First-principles data

## ilmenite-type zinc metatitanate
BLYP results
cell volume per atom: 11.0 A^3/atom

## HgMg2SSe2 (space group P3m1)
Hartree-Fock results
cell volume per atom: 27.2 A^3/atom

## Cd2Hg2ZnS5 (space group I-4m2)
DFT-r2SCAN results
cell volume per atom: 24.4 A^3/atom

## Al3Rh2Ni (space group P-3m1)
DFT-PBEsol results
cell volume per atom: 12.8 A^3/atom

## GaAl2P3 (space group Imm2)
PET-OMAD-S (machine-learned potential) results
cell volume per atom: 20.4 A^3/atom

## ZnAg2GeS4 (space group I-42m)
DFT-HSE06 results
cell volume per atom: 21.8 A^3/atom

## Zn2MgO3 (space group I-4m2), under 8 GPa
TM results
cell volume per atom: 11.3 A^3/atom

## IrCdNaH6 (space group F-43m), under 5 GPa
PET-OMat-S (machine-learned potential) results
cell volume per atom: 8.8 A^3/atom

## 6H-silicon carbide, under biaxial strain of +2% in the (11-20) plane
DFT-PBEsol results
cell volume per atom: 10.7 A^3/atom
lab value: unstrained SiC (6-layer polytype, P63mc): volume = 10.36 Å³/atom (diffraction)

## AgCuF6 (space group R-3), +1.2% biaxial strain in the (11-20) plane
r²SCAN+D4 results
cell volume per atom: 12.4 A^3/atom

## Al3Au5AgZr3 (space group Imm2)
PET-OMat-S (machine-learned potential) results
cell volume per atom: 18.4 A^3/atom

## Hf2In2O7 (space group C2/m)
DFT-HSE06 results
cell volume per atom: 15.0 A^3/atom